First-principles data

formula; symmetry; system; method; remark; result; measured
B2PN; P-4m2; -2.4% biaxial strain in the (001) plane; PBE+D3; -; frequency of the lowest Γ-point optical mode (negative values denote imaginary frequencies) 419.8 cm⁻¹; -
CdCl2; -; sheet; MACE-MPA-0+D3(BJ) (machine-learned potential); -; frequency of the lowest Γ-point optical mode (negative values denote imaginary frequencies) 109.1 cm⁻¹; -
θ-TaN; P-6m2, No. 187; -2.4% equibiaxial strain in (0001); PBE; -; frequency of the lowest Γ-point optical mode (negative values denote imaginary frequencies) 541.4 cm⁻¹; -
rhombohedral BaTiO₃; -; +3% equibiaxial strain in (0001); PBEsol; -; "frequency of the lowest Γ-point optical mode (negative values denote imaginary frequencies) 137.5 cm⁻¹; relative permittivity εr (electronic contribution, averaged over directions) 5.603; long-wavelength index of refraction (isotropic average) 2.367; birefringence (ne − no) -0.171"; "unstrained BaTiO3 (P4mm): electronic permittivity 5.76 (approximate, square of visible refractive index 2.4); unstrained BaTiO3 (phase not stated): refractive index 2.42 (at 632.8 nm, above the Curie temperature); unstrained BaTiO3 (tetragonal, P4mm): size of the birefringence 0.055 (single crystal, at 589 nm, 298 K, optically negative, nc < na)"
MoRu₂Co; P-6m2, No. 187; -; MACE-MPA-0 (machine-learned potential); -; frequency of the lowest Γ-point optical mode (negative values denote imaginary frequencies) 98.87 cm⁻¹; -
MgAl₃; Cmmm, No. 65; -1.5% equibiaxial strain in (001); MACE-MPA-0 (machine-learned potential); -; frequency of the lowest Γ-point optical mode (negative values denote imaginary frequencies) 96.35 cm⁻¹; -
ordered Si₀.₅Ge₀.₅; Imm2, No. 44; -; PBE; -; frequency of the lowest Γ-point optical mode (negative values denote imaginary frequencies) 58.81 cm⁻¹; -
VMoC2; P4/mmm; -; PET-MAD-S 1.6 (machine-learned potential); -; frequency of the lowest Γ-point optical mode (negative values denote imaginary frequencies) -123.7 cm⁻¹; -
LuW₆Sn₆; P6/mmm, No. 191; -; PET-OMat-S (machine-learned potential); -; frequency of the lowest Γ-point optical mode (negative values denote imaginary frequencies) 42.62 cm⁻¹; -
CoPd₂Si₆; I4/mmm, No. 139; -; PET-OMat-S (machine-learned potential); -; frequency of the lowest Γ-point optical mode (negative values denote imaginary frequencies) 74.19 cm⁻¹; -
cadmoselite (CdSe); -; +0.8% equibiaxial strain in (0001); PW91; -; frequency of the lowest Γ-point optical mode (negative values denote imaginary frequencies) 29.74 cm⁻¹; -
ordered Hg₀.₅Zn₀.₅Te; R3m, No. 160; +3% biaxial (0001) strain at constant perpendicular cell length; PBEsol; -; frequency of the lowest Γ-point optical mode (negative values denote imaginary frequencies) 30.63 cm⁻¹; -
LiFeHf₂O₆; Amm2, No. 38; -; CHGNet 0.3.0 (machine-learned potential); not the ground state; frequency of the lowest Γ-point optical mode (negative values denote imaginary frequencies) -201.3 cm⁻¹; -
wurtzite SiC; -; -1.2% equibiaxial strain in (10-10); MEAM (force field); -; frequency of the lowest Γ-point optical mode (negative values denote imaginary frequencies) 236.9 cm⁻¹; -
ordered In₀.₅Ga₀.₅S; P-6m2, No. 187; -; PBE+D3(BJ); -; frequency of the lowest Γ-point optical mode (negative values denote imaginary frequencies) 27.24 cm⁻¹; -
fluorite-type AuAl₂; -; -0.75% strain applied along the [001] axis; PBEsol; -; frequency of the lowest Γ-point optical mode (negative values denote imaginary frequencies) 229.0 cm⁻¹; -
ordered In₀.₅Ga₀.₅P; P3m1, No. 156; -0.8% equibiaxial strain in (0001); PBE; -; frequency of the lowest Γ-point optical mode (negative values denote imaginary frequencies) 61.81 cm⁻¹; -
InAl₂Sb₂As; Imm2, No. 44; -; PBEsol; -; frequency of the lowest Γ-point optical mode (negative values denote imaginary frequencies) 55.44 cm⁻¹; -
δ-Ni2Al3; P-3m1; -; EAM (force field); -; frequency of the lowest Γ-point optical mode (negative values denote imaginary frequencies) 110.0 cm⁻¹; -
tetragonal perovskite PbTiO₃; -; at the lattice parameters of BaTiO₃; PBE; -; "frequency of the lowest Γ-point optical mode (negative values denote imaginary frequencies) 77.32 cm⁻¹; relative permittivity εr (electronic contribution, averaged over directions) 6.806; long-wavelength index of refraction (isotropic average) 2.609; birefringence (ne − no) -0.106"; unstrained PbTiO3 (P4mm): electronic permittivity 7 (300 K), refractive index 2.668 (ceramic, at 633 nm, 300 K, ellipsometry)
B1 AlN; -; -1.6% equibiaxial strain in (111); MEAM (force field); -; frequency of the lowest Γ-point optical mode (negative values denote imaginary frequencies) 479.3 cm⁻¹; -
half-Heusler LiZnN; -; -; PW91; -; frequency of the lowest Γ-point optical mode (negative values denote imaginary frequencies) 319.6 cm⁻¹; -
hexagonal Na₃Sb; P6₃/mmc, No. 194; -1.5% equibiaxial strain in (0001); WC; -; frequency of the lowest Γ-point optical mode (negative values denote imaginary frequencies) 49.88 cm⁻¹; -
LiInAuSn; F-43m; -; PET-OMat-S (machine-learned potential); -; frequency of the lowest Γ-point optical mode (negative values denote imaginary frequencies) 58.63 cm⁻¹; -
In₂Ga₂AsSb₃; Cm, No. 8; -; PET-OMat-S+D3(BJ) (machine-learned potential); -; frequency of the lowest Γ-point optical mode (negative values denote imaginary frequencies) 32.34 cm⁻¹; -
wurtzite GaAs; -; -; LDA; -; frequency of the lowest Γ-point optical mode (negative values denote imaginary frequencies) 55.92 cm⁻¹; -
GeSiO4; C2221; -1% uniaxial strain along [001]; PBEsol; -; "frequency of the lowest Γ-point optical mode (negative values denote imaginary frequencies) 62.82 cm⁻¹; relative permittivity εr (electronic contribution, averaged over directions) 2.595; long-wavelength index of refraction (isotropic average) 1.611"; -
ordered Sn₀.₅Si₀.₅O₂; Cmmm, No. 65; -1.5% equibiaxial strain in (001); PBEsol; -; frequency of the lowest Γ-point optical mode (negative values denote imaginary frequencies) 122.9 cm⁻¹; -
AgScO2; P3m1; -; r²SCAN; -; frequency of the lowest Γ-point optical mode (negative values denote imaginary frequencies) 44.30 cm⁻¹; -
WRu₂; Fd-3m, No. 227; -; PET-MAD-S 1.6 (machine-learned potential); -; frequency of the lowest Γ-point optical mode (negative values denote imaginary frequencies) -130.2 cm⁻¹; -
RbLaS₂; R-3m, No. 166; -; WC; -; frequency of the lowest Γ-point optical mode (negative values denote imaginary frequencies) 71.63 cm⁻¹; -
WS₂; -; 2D form, strained -0.8% along both in-plane axes; WC; -; frequency of the lowest Γ-point optical mode (negative values denote imaginary frequencies) 295.4 cm⁻¹; -